DFT results

With an independent-particle absorption spectrum (r²SCAN, shifted to HSE06's gap), we obtain for TaCuLi2S4 in P-42m a birefringence value (Δn) at λ = 589 nm of 0.201, a 589 nm refractive index of 2.14 and a computed blueshift of the optical absorption onset from the electronic band gap of 0.33 eV.

With PBEsol, we obtain for BaSb2Te in P4/mmm a mass density of 7.05 g/cm³ and a DOS at the Fermi level of 0.64 per eV per atom.

With r²SCAN+rVV10, we obtain for ZrBaCl6 in R-3 a mass density of 3.09 g/cm³, an energy relative to the most stable decomposition products of 41 meV atom⁻¹ and a cohesive energy per atom of 4.47 eV atom⁻¹. When ZrBaCl6 (phase not stated) is measured, the density is 3.15 g/cm³ (298 K).

Calculations on cubic ZnLiSb with HSE06 yield a high-frequency relative permittivity of 11.76, a lowest zone-center optical phonon frequency of 151 cm-1 and a highest phonon frequency at Γ with the non-analytical term correction of 310 cm-1.

Calculations on Co2SrO4 in P21/m (temperature: 300) with Boltzmann equation in PET-MAD, on a structure that the potential relaxed and DFT didn't yield a relative coherence contribution to the lattice thermal conductivity at 300 K (BTE, machine-learned potential) of 1 %, a relative contribution of four-phonon processes to the scattering of heat-carrying modes at 300 K, from the Boltzmann transport equation with a machine-learned potential of 3 % and a MLIP-BTE mean free path Λ_50 at 50% thermal conductivity accumulation at 300 K of 23.1 nm.

With r2SCAN, we obtain for WLiN2 in P63/mmc an E_f of -0.7 eV atom⁻¹.

With r2SCAN, we obtain for Re2Gd2B2C in C2/m a mean atomic volume of 15 Å3/atom.

With r²SCAN+rVV10, we obtain for BaLi2Ge in Pmmn a computed E_g of 0.0 eV.

Calculations on Pt2InAs in P-6m2 with PBEsol yield an E_f of -0.4 eV atom⁻¹.

Calculations on Ti2O7C2 in C2/m with r²SCAN+D4 yield a frequency of the lowest-lying optical mode of -70 cm-1 and a highest phonon frequency at Γ with the non-analytical term correction of 1780 cm-1.

With r2SCAN, we obtain for WTa2K2O9 in P31m a net magnetization of 0.0 μB per atom.

Calculations on MgCaSi in Pnma (temperature: 300) with Boltzmann equation in PET-MAD, on a structure that the potential relaxed and DFT didn't yield a relative coherence contribution to the lattice thermal conductivity at 300 K (BTE, machine-learned potential) of 4 %, a relative contribution of four-phonon processes to the scattering of heat-carrying modes at 300 K, from the Boltzmann transport equation with a machine-learned potential of 7 % and a MLIP-BTE mean free path Λ_50 at 50% thermal conductivity accumulation at 300 K of 24.0 nm.

With HSE06, we obtain for Pb2Sb2Te5 in P-3m1 a computed smallest direct gap of 0.69 eV.

With r2SCAN, we obtain for B1 CsF (gap: HSE06, wavelength: 589, thickness: 500) a computed Kane parameter E_p for the transition across the lowest direct bandgap of 0.00 eV.

With HSE06, we obtain for CdSbSe in R-3m a HSE06 band gap of 0.34 eV.

Calculations on Pd4RbGe3 in P4/mmm with r2SCAN yield an E_f of -0.3 eV atom⁻¹.

Calculations on Li3N2H4Br in Immm with r2SCAN yield a net magnetization of 0.0 μB per atom.

Calculations on jadeite-type AlNaGe2O6 with r2SCAN yield an E_f of -2.3 eV atom⁻¹.

With r²SCAN, of the electrons alone, at long wavelengths, we obtain for PbCaO2 in C2/c a RI of 2.423 and a Δn of 0.176.

Calculations on IrZrGe in P-62m with r2SCAN yield a computed E_g of 0.0 eV. When IrZrGe (Pnma) is measured, the band gap is 0 eV (a metal, no gap).

Calculations on ThTc2Si2 in I4/mmm with r2SCAN yield a mass density of 9.04 g/cm³, a cohesive energy per atom of 6.25 eV atom⁻¹ and a DOS at the Fermi level of 0.92 per eV per atom.

Calculations on AcPd2Cd2 in I4/mmm with r2SCAN yield an E_f of -0.6 eV atom⁻¹.

Calculations on KSe in P-62m with r2SCAN yield a net magnetization of 0.0 μB per atom.

With r²SCAN with independent particles and HSE06's gap, at long wavelengths, we obtain for MoNbAgO6 in Ima2 an IPA birefringence Δn(0) in the static limit of 0.191 and a n(0) (IPA) of 2.14.

With the Bethe-Salpeter equation (on r²SCAN's bands), we obtain for Sb2O6S in C2 a Bethe-Salpeter binding energy E_b of the first singlet exciton of 0.883 eV, an energy separation from S_1 to the first bright excitonic state of 0.000 meV, an energy difference ΔE between the first non-dark singlet state and the lowest singlet state of 0.000 meV, a total oscillator strength density of the lowest-lying bright exciton of 5.76 per nm³, a f_osc (first bright exciton, optimal polarization) of 17.3 per nm³ and a singlet–triplet exchange splitting of the lowest exciton of 793.3 meV.

Calculations on Al2CaO4 in P21/c with a learned potential, harmonic, on a structure that the potential relaxed and DFT didn't yield a minimum optical mode frequency at Γ from a machine-learning force field (MLFF, imaginary modes negative) of 76 cm-1, a maximum phonon frequency at Γ from a machine-learned interatomic potential (no NAC) of 907 cm-1, a lowest vibrational wavenumber among modes that double the unit cell (machine-learned force field, negative when imaginary) of 57 cm-1, a MLIP maximum phonon frequency of 953 cm-1, an average phonon frequency from a machine-learning interatomic potential of 448 cm-1 and an ω_upper/ω_lower of the lowest phonon gap (MLIP, 1 if none) of 1.06.

Calculations on TlRbBr4 in I41/a with HSE06 yield a computed E_g of 2.9 eV.

Calculations on Na2Ge3P3 in C2/m with HSE06 yield a computed E_g of 1.7 eV.

Calculations on PtPd in P63/mmc with r2SCAN yield a mean atomic volume of 15 Å3/atom.

Calculations on TlInSiS4 in I222 with HSE06 yield a computed E_g of 3.4 eV.

Calculations on ordered In0.5Al0.5N in Pmc21 with r2SCAN yield a mass density of 5.52 g/cm³, an energy relative to the most stable decomposition products of 39 meV atom⁻¹ and a cohesive energy per atom of 4.72 eV atom⁻¹.

With HSE06, we obtain for AgLiCl2 in Pmn21 a computed smallest direct gap of 3.90 eV.